Calculated properties

Formula, Symmetry, Theory, Calculated band gap [eV], experimental value
InGeS, R-3m, vdW-DF3-opt2, 0.00, -
Cu2ZnSiTe2S2, "C2, #5", an optimally tuned hybrid with spin-orbit coupling, 1.82, -
CuGeAsTe, "I2_12_12_1, #24", hybrid DFT (HSE06), 0.49, -
layered perovskite Ca3Ti2O7, -, HSEsol, 4.07, "band gap = 3.94 eV (single crystal, 300 K, optical absorption)"
Ge2Te3, C2/m, G0W0 with spin-orbit coupling, 1.39, -
CoSb3, "Im-3, #204", hybrid DFT (HSE06), 0.76, "band gap = 0.04 eV (skutterudite, single crystal, Shubnikov-de Haas)"
Ca3ZnO4, "P4/mmm, #123", DD-r²SCANH with spin-orbit coupling, 5.20, -
K2W2O7, "P2_1/c, #14", r²SCANh, 3.70, -